HSE06@PBE predicts that a sheet of SnPt2S6 (C2/m) (2 layers) has a calculated min. direct gap of 2.351 eV.

PBEsol predicts that a neutral vacancy on the titanium sublattice (VTi) in TiSiN2O (Cc) (40-atom host supercell, chemical potentials taken from the elemental phases) has a formation energy of 13.13 eV.

LDA gives gold incorporated on the magnesium sublattice (AuMg) in ilmenite-type MgSiO3 (substitution level 1/14) a substitution energy E_sub of 8.68 eV.

PBE+D3 gives Ga3In9Se6TeS5 (P31m) a calculated E_g of 0.58 eV.

In the lab, bulk Ta2O5 (phase not stated) shows a band gap of 4.0 eV. HSE06@PBE gives the (010) surface of Ta2O5 (Cmmm) (slab thickness = 13.1 Å) a calculated E_g of 2.91 eV.

SCAN predicts that a neutral vacancy on the oxygen sublattice (v(O)) (3-fold site) in thortveitite-type V2Mn2O7 (supercell of 33 atoms) has a net spin magnetisation per cell of 32 μ_B and a largest single-site spin moment (m_max) of 4.387 μ_B.

PBE gives the (100) surface of CdPbTe2 (Pmn21) (slab thickness = 9.1 Å) a surface energy γ of 0.15 J m⁻².

PET-MAD-S 1.6 (machine-learned potential) predicts that Hf4TiC5 (C2/m) has a polycrystalline shear modulus in the Voigt-Reuss-Hill approximation of 176.3 GPa and an isotropic Young's modulus in the Voigt–Reuss–Hill (VRH) scheme of 417.9 GPa.

PET-MAD-S 1.6 (machine-learned potential) predicts that a neutral vacancy on the boron sublattice (VB) (site 4 of 9) in B12P6As3BiSb2 (Pm) (24-atom host supercell, chemical potentials taken from the elemental phases) has a formation energy of 1.47 eV.

MACE-MPA-0+D3(BJ) (machine-learned potential) gives MgCdCl4 (C2/m) a volume of 23.2 Å^3/atom.

HSE06@PBE gives the (010) surface of ZrGeO4 (Cmmm) (slab thickness = 13.5 Å) a calculated min. direct gap of 3.011 eV.

HSE06 predicts that a neutral vacancy on the sulfur sublattice (VS) in 2H-MoS2 (P63/mmc) (supercell of 24 atoms) has a calculated largest E_g near the Fermi energy of 0.674 eV and a calculated HOMO-LUMO gap of 0.674 eV.

SCAN gives a neutral Ti-on-Al antisite (next to 8 Al and 4 Ti) in TiAl2 (I41/amd) (24-atom cell, Al-rich) (remark: doubtful: it includes the strain energy of another functional's geometry) a formation energy of 1.86 eV.

PET-OMAD-S+D3(BJ) (machine-learned potential) predicts that a 2D form of BiSbSeTe2 (R3m) (3L) has a cleavage energy of 0.71 J m⁻².

Experimentally, GaN (P63mc) has a volume of 11.52 Å³/atom (diffraction). PBEsol gives zinc-blende GaN (F-43m) a volume of 11.4 Å^3/atom.

PBE gives the (010) surface of ordered Ga0.5Al0.5Sb (Cm) (slab thickness = 8.8 Å) an ionization potential of 4.70 eV.

In the lab, the (110) surface of ZnTe (F-43m) shows a surface energy of 0.56 J/m² ((110) face, fracture energy, fracture experiments). PBE gives the (110) surface of ZnTe (slab thickness = 8.7 Å) a surface energy γ of 0.24 J m⁻².

PBE predicts that the (100) surface of ordered W0.4Mo0.6 (C2/m) (slab thickness = 6.4 Å) has an electronic density of states near the Fermi level (within about 0.2 eV) of 1.032 states/eV per atom.

PBE predicts that MoTa3W2Nb4 (Amm2) has a volume of 17.4 Å^3/atom.

HSEsol predicts that AlGaYN3 (Cm) has a calculated E_g of 2.97 eV.

PBE+D3(BJ) predicts that a neutral Se vacancy in Al2SeS (P-6m2) (32-atom cell, from the pure elements) has a formation energy of 3.06 eV.

PBE gives MoAl2 (P4/mmm) an electronic density of states near the Fermi level (within about 0.4 eV) of 0.445 states/eV per atom.

PBEsol+D3 gives a 2D form of Bi3SbTe6 an E_vac − E_CBM of 4.57 eV.

LDA gives Sn2GeSb6S3Te9 (Cm) (remark: doubtful: it includes the strain energy of another functional's geometry) a formation energy per atom of -0.19 eV/atom.